First-principles data

* scheelite-type ZrSiO4: rigid-ion Morse (force field) volume 9.9 Å³ per atom [experiment: volume = 9.81 Å³/atom (diffraction)]
* strontium yttrium ruthenium germanide (SrYRu2Ge2) in P4mm: MS0 volume 21.8 Å³ per atom